{"compound": "SrZnO₂ (strontium zinc oxide)", "space_group": "Pnma, No. 62", "system": "temperature: 300, carriers: electrons, doping: 19", "method": "r2SCAN's bands with HSE06's correction to the gap (with spin-orbit coupling)", "calculated energy gap including spin-orbit interaction [eV]": 3.89, "experimental value": "SrZnO2 (Pnma): band gap 3.95 eV (nanostructure, optical absorption edge)"}
{"compound": "monoclinic Cu₂SiS₃", "method": "strained cells' stresses (r2SCAN)", "longitudinal elastic modulus (AMSET input) [GPa]": 141}
{"compound": "ZrCuSiAs-type LaZnAsO", "space_group": "P4/nmm", "method": "derived from AMSET without the carriers' screening of phonons (r2SCAN's bands fitted to HSE06's, with spin-orbit coupling), and from the phonons' Boltzmann equation (r2SCAN)", "peak p-type ZT at 900 K with the lattice thermal conductivity scaled from 300 K": 0.448}
{"compound": "intermetallic Tm₃NiRhIn₄", "space_group": "P6̄, No. 174", "method": "r2SCAN+rVV10, with independent particles", "film k at 193 nm": 2.03, "real part of the film's complex refractive index at 193 nm": 1.18}
{"compound": "CaCu₂Si (calcium copper silicide)", "space_group": "P2₁/c, No. 14", "method": "r2SCAN meta-GGA", "E_f [eV/atom]": -0.31}
{"compound": "Zr₃SnO₈ (zirconium tin oxide)", "space_group": "P1, No. 1", "system": "temperature: 300, grain: 20", "method": "Boltzmann equation in r2SCAN", "r2SCAN BTE lattice thermal conductivity at 300 K, averaged over x, y and z [W m-1 K-1]": 6.75, "r2SCAN BTE phonon thermal conductivity κph in the direction of poorest heat conduction at 300 K [W m-1 K-1]": 6.09, "κph anisotropy ratio (max/min, 300 K, r2SCAN-BTE)": 1.24, "mean relative phonon linewidth at 300 K (BTE, r2SCAN) [%]": 1.82, "Wigner coherence term as a fraction of the total lattice thermal conductivity at 300 K (r2SCAN, Boltzmann transport) [%]": 6.16, "average lattice thermal conductivity at 300 K for a grain size of 20 nm (r2SCAN) [W m-1 K-1]": 3.14}
{"compound": "Bi2Si3O9", "space_group": "P63/m", "method": "r2SCANh", "calculated smallest direct band-gap energy Eg,dir [eV]": 5.15, "calculated energy gap including spin-orbit interaction [eV]": 4.84, "density [g/cm³]": 5.59, "E_hull (compound itself excluded from the hull) [meV atom⁻¹]": 2}
{"compound": "Ba3WN4", "space_group": "Pbca", "method": "HSE06 hybrid DFT", "calculated smallest direct band-gap energy Eg,dir [eV]": 2.93, "density [g/cm³]": 6.23, "E_hull (compound itself excluded from the hull) [meV atom⁻¹]": -193}
{"compound": "MnAl2O4 spinel", "space_group": "Fd-3m", "method": "r2SCAN+U", "mean free path at which the normalized cumulative κph reaches 0.5 at 300 K in r²SCAN+U BTE calculations [nm]": 57.3, "Γ_4ph/Γ_total of heat-carrying phonons at 300 K (r2SCAN+U, BTE) [%]": 3.0}
{"compound": "Sr₂Pt₈P (strontium platinum phosphide)", "space_group": "Amm2, No. 38", "method": "r2SCAN meta-GGA", "bulk elastic modulus [GPa]": 157}
{"compound": "NaMgBO3", "space_group": "C2/c", "system": "(001) surface", "method": "r2SCAN meta-GGA", "surface energy σ [J m-2]": 1.16}
{"compound": "Cr₅(PO₄)₄", "space_group": "P1̄, No. 2", "method": "Boltzmann equation in r2SCAN+U", "coherence fraction κC/κL at 300 K (r2SCAN+U, BTE) [%]": 12.42, "mean phonon Γ/ω (r2SCAN+U, 300 K) [%]": 2.0}
{"compound": "LaAgZnAs₂ (lanthanum silver zinc arsenide)", "space_group": "P3m1, No. 156", "method": "r2SCAN+rVV10", "density [g/cm³]": 6.82, "E_hull (compound itself excluded from the hull) [meV atom⁻¹]": 29, "atomization energy per atom [eV/atom]": 3.85}
{"compound": "CsSnSe₃ (cesium tin selenide)", "space_group": "P1̄, No. 2", "method": "r2SCAN+rVV10", "bulk elastic modulus [GPa]": 17}
{"compound": "WFe", "space_group": "Pm-3m", "method": "r2SCAN meta-GGA", "density [g/cm³]": 14.59, "E_hull (compound itself excluded from the hull) [meV atom⁻¹]": 243, "atomization energy per atom [eV/atom]": 6.07, "electronic density of states at the Fermi level N(EF) [per eV per atom]": 0.48}
{"compound": "Ca₃Ga₂Hf₂SiO₁₂", "space_group": "I4₁/acd, No. 142", "method": "HSE06 hybrid DFT", "magnetization M [Bohr magnetons per atom]": 0.00}